DFT results

At the SCAN level, CsCl-type RuHf (remark: without LO-TO splitting) shows a highest zone-center phonon frequency of 165 cm-1. According to PET-MAD-S 1.6 (machine-learned potential), GaAl2AsSb2 (Cm) (remark: without LO-TO splitting) has a highest zone-center phonon frequency of 338 cm-1. At the GGA-PBEsol level, In2AlP2Sb (I-4m2) (remark: without LO-TO splitting) shows a highest zone-center phonon frequency of 379 cm-1. At the PET-OMat-S (machine-learned potential) level, hcp Y (P63/mmc) (remark: without LO-TO splitting) shows a highest zone-center phonon frequency of 141 cm-1. At the GGA-PBE level, hcp thallium (remark: without LO-TO splitting) shows a highest zone-center phonon frequency of 81 cm-1. According to PET-OMAD-S (machine-learned potential), rock-salt titanium carbide (Fm-3m) ((110) in-plane biaxial strain of +1.6%, no out-of-plane cell relaxation) (remark: without LO-TO splitting) has a highest zone-center phonon frequency of 490 cm-1. According to PET-OMat-S (machine-learned potential), TaVC2 (R3m) (remark: without LO-TO splitting) has a highest zone-center phonon frequency of 630 cm-1. According to PET-OMAD-S (machine-learned potential), cubic magnesium germanide (pressurized to 3 GPa) (remark: without LO-TO splitting) has a highest zone-center phonon frequency of 269 cm-1. According to LDA, cubic tantalum carbide (remark: without LO-TO splitting) has a highest zone-center phonon frequency of 568 cm-1. At the SevenNet-l3i5 (machine-learned potential) level, ordered Mg0.5Hg0.5S (P-4m2) (remark: without LO-TO splitting) shows a highest zone-center phonon frequency of 318 cm-1. At the r²SCAN level, B2 PdCu (uniaxial [110] strain of +1%) (remark: without LO-TO splitting) shows a highest zone-center phonon frequency of 217 cm-1. At the SevenNet-l3i5 (machine-learned potential) level, Hf2ZrTiN4 (I-4m2) (remark: without LO-TO splitting) shows a highest zone-center phonon frequency of 537 cm-1. According to GGA-PBEsol, Ba2InVO6 (Fm-3m) (remark: without LO-TO splitting) has a highest zone-center phonon frequency of 761 cm-1. According to GGA-PBEsol, tetragonal BaO2 (I4/mmm) (+1.2% biaxial strain in the (001) plane) (remark: without LO-TO splitting) has a highest zone-center phonon frequency of 922 cm-1. In experiments on unstrained BaO2 (I4/mmm), the highest zone-centre phonon is 843 cm⁻¹ (powder, Raman). According to PET-OMat-S (machine-learned potential), WMoIrAg (Pmm2) (remark: without LO-TO splitting) has a highest zone-center phonon frequency of 232 cm-1. According to PET-OMAD-S (machine-learned potential), ordered Al0.5Sc0.25In0.25N (P4mm) (remark: without LO-TO splitting) has a highest zone-center phonon frequency of 762 cm-1. According to EAM (force field), WMoAgAl5 (P4/mmm) (remark: without LO-TO splitting) has a highest zone-center phonon frequency of 269 cm-1. According to GGA-PBEsol, WV2Ru (Fm-3m) (remark: without LO-TO splitting) has a highest zone-center phonon frequency of 268 cm-1. At the r²SCAN level, IrRhCu2 (P3m1) (remark: without LO-TO splitting) shows a highest zone-center phonon frequency of 252 cm-1. According to PET-MAD-S 1.6 (machine-learned potential), ordered Hf0.5Zr0.5NbN2 (P-6m2) (remark: without LO-TO splitting) has a highest zone-center phonon frequency of 665 cm-1. According to PET-OMAD-S (machine-learned potential), hexagonal diamond tin (remark: without LO-TO splitting) has a highest zone-center phonon frequency of 181 cm-1. As measured, Sn (beta-Sn, body-centred tetragonal, I41/amd) has a highest zone-centre phonon of 125.1 cm⁻¹ (300 K, Raman scattering). According to r²SCAN, TiRuCN (P3m1) (remark: without LO-TO splitting) has a highest zone-center phonon frequency of 746 cm-1. At the GGA-PBEsol level, antifluorite Na2Se (Fm-3m) (remark: without LO-TO splitting) shows a highest zone-center phonon frequency of 179 cm-1. At the GGA-PBEsol level, KLiTe (P4/nmm) (remark: without LO-TO splitting) shows a highest zone-center phonon frequency of 334 cm-1.